Calculated properties

Formula	Symmetry	Case	experimental value	Functional	Remark	Result
tetragonal Pt<sub>5</sub>InBi	#123	neutral missing indium atom, 28-atom simulation cell, with respect to the elemental phases	-	WC	doubtful: it includes the strain energy of another functional's geometry	defect formation enthalpy ΔH<sub>f</sub> 2.69 eV
orthorhombic SnTeS<sub>4</sub>	#31	isolated sheet, 1-layer-thick film	-	PBEsol+D3(BJ)	-	calculated electronic band gap 0.81 eV
MgPt8	I4/mmm	(110) surface, 11.7 Å film	-	r2SCAN meta-GGA	-	γ<sub>surf</sub> 1.97 J/m²
CoAuCuSn3	P-3m1	-	-	PBEsol+DMFT	-	calculated electronic band gap 0.00 eV
tetragonal ordered In<sub>0.5</sub>Ga<sub>0.5</sub>Te	#140	(101)-oriented surface, 7.8 Å thin film	-	DFT-LDA	-	E<sub>vac</sub> − E<sub>VBM</sub> 4.43 eV
hexagonal YPtNi	#189	(10-10)-oriented surface, 11.7 Å thin film	-	r²SCAN+rVV10	doubtful: it includes the strain energy of another functional's geometry	γ<sub>surf</sub> 1.94 J/m²
scrutinyite-type tin dioxide	-	-	SnO2 (Pbcn): band gap 3.74 eV (film, optical transmission)	HSE06 hybrid DFT	-	calculated widest band gap in the vicinity of the Fermi level 3.139 eV; calculated occupied-unoccupied gap 3.139 eV
orthorhombic Mn<sub>2</sub>Co<sub>3</sub>Si	#65	(010)-oriented surface, 17.9 Å thin film	-	HSE06 hybrid DFT	-	calculated electronic band gap 0.00 eV
CdGa4Bi4S	Cm	Ge substituting for Ga (site 4 of 4), 1 in 12	-	optB88-vdW	-	calculated occupied-unoccupied gap 0.000 eV
hexagonal Hf<sub>6</sub>FeIn<sub>2</sub>	#189	lead replacing indium, substitution level 1/6	-	r2SCAN meta-GGA	doubtful	substitutional energy 0.02 eV
monoclinic Mg<sub>3</sub>Lu<sub>4</sub>Co<sub>2</sub>	#10	-	-	OFR2	doubtful: it includes the strain energy of another functional's geometry	enthalpy of formation -0.14 eV atom⁻¹
Ga3Bi	P4mm	In substituting for Bi, 1 in 8	-	optB88-vdW	doubtful: it includes the strain energy of another functional's geometry	substitutional energy 0.07 eV
tetragonal In<sub>5</sub>N<sub>2</sub>P<sub>2</sub>Sb	#119	-	-	PET-OMAD-S (machine-learned potential)	-	enthalpy of formation 0.07 eV atom⁻¹
tetragonal Ti<sub>3</sub>Se	#82	-	-	DFT (PBEsol)	-	minimum optical phonon frequency ω<sub>min</sub> at the Γ point (imaginary modes negative) 92.42 cm^-1
In4NPAs2	Pmm2	neutral P-on-As antisite, 32-atom cell, from the pure elements	-	DFT (PBEsol)	-	defect formation enthalpy ΔH<sub>f</sub> -0.11 eV
rhombohedral MgNiO<sub>3</sub>	#148	neutral missing oxygen atom, 40-atom supercell	-	r2SCAN meta-GGA	-	net μ<sub>spin</sub> per cell 2 μB; highest spin magnetic moment among all atomic sites 0.763 μB
monoclinic La<sub>2</sub>NiAgZn	#11	(010)-oriented surface, 9.0 Å thin film	-	DFT (PBEsol)	-	γ<sub>surf</sub> 1.07 J/m²
SrP2	P21/c	(001) surface, 8.9 Å film	-	r2SCAN meta-GGA	doubtful: the cells may differ in a second way, such as a distortion that only some of them made, so their differences needn't come from the stated change	γ<sub>surf</sub> 0.70 J/m²
monoclinic InTaOBr<sub>4</sub>	#5	isolated sheet, 1-layer-thick film	-	rVV10	-	enthalpy of formation -1.46 eV atom⁻¹
tetragonal Ti<sub>6</sub>Cu<sub>5</sub>Al	#99	neutral missing copper atom (site 1 of 5), 48-atom simulation cell, with respect to the elemental phases	-	r²SCAN+rVV10	-	defect formation enthalpy ΔH<sub>f</sub> 1.39 eV
BaAu2SnSe3S	P1	-	-	PET-OMat-S (machine-learned potential)	-	mixing enthalpy with respect to I222 BaAu<sub>2</sub>SnS<sub>4</sub> and I222 BaAu<sub>2</sub>SnSe<sub>4</sub> 2.996 meV/atom
tetragonal Ni<sub>2</sub>AuGa	#123	germanium replacing gallium, substitution level 1/8	-	PET-OMat-S (machine-learned potential)	-	substitutional energy 0.52 eV
monoclinic CsKAgSb	#11	germanium replacing antimony, substitution level 1/8	-	HSE06 hybrid DFT	-	substitutional energy 1.92 eV
tetragonal ZrAg<sub>2</sub>	#139	(100)-oriented surface, 8.8 Å thin film	-	WC	doubtful: it includes the strain energy of another functional's geometry	γ<sub>surf</sub> 1.77 J/m²
monoclinic Mg<sub>3</sub>Ga<sub>2</sub>SnO<sub>8</sub>	#8	neutral missing oxygen atom (site 2 of 8), 28-atom simulation cell, with respect to the elemental phases	-	optB88-vdW	doubtful: it includes the strain energy of another functional's geometry	defect formation enthalpy ΔH<sub>f</sub> 4.81 eV
orthorhombic Mn<sub>4</sub>RuCo<sub>3</sub>	#47	silver replacing ruthenium, substitution level 1/4	-	MACE-MPA-0 (machine-learned potential)	-	substitutional energy 1.35 eV
Pt3TaTeSe7	Pm	sheet, 2 layers	-	r²SCAN+D3(BJ)	-	energy of cleavage 0.43 J/m²
tetragonal Ba<sub>2</sub>AuSb	#123	-	-	HSE06 hybrid DFT	-	elastic stiffness constant C<sub>33</sub> 60.63 GPa; elastic stiffness constant C<sub>44</sub> 16.07 GPa; Voigt-Reuss-Hill Poisson ratio ν<sub>VRH</sub> 0.260
rhombohedral SrAg<sub>2</sub>Zn	#160	(11-20)-oriented surface, 6.8 Å thin film	-	MS-B86bl	doubtful: it includes the strain energy of another functional's geometry	γ<sub>surf</sub> 0.68 J/m²
tetragonal LaRuSn<sub>3</sub>	#107	(100)-oriented surface, 4.7 Å thin film	-	r2SCAN meta-GGA	-	mean NN distance 2.717 Å; slab thickness d between the centres of the outermost atoms 3.976 Å; shortest interatomic distance 2.585 Å
trigonal MgCd<sub>2</sub>Zn<sub>3</sub>Se<sub>6</sub>	#156	neutral magnesium-on-cadmium antisite (site 1 of 2), 36-atom simulation cell, with respect to the elemental phases	-	HSE06 hybrid DFT	doubtful: it includes the strain energy of another functional's geometry	defect formation enthalpy ΔH<sub>f</sub> -1.42 eV
orthorhombic Ru<sub>6</sub>Al<sub>5</sub>P	#71	neutral aluminum-on-ruthenium antisite (next to 6 Al, 2 P and 6 Ru), 24-atom supercell	-	r2SCAN meta-GGA	-	average outward displacement of the defect's nearest neighbors 0.032 Å; maximum host-atom displacement 0.259 Å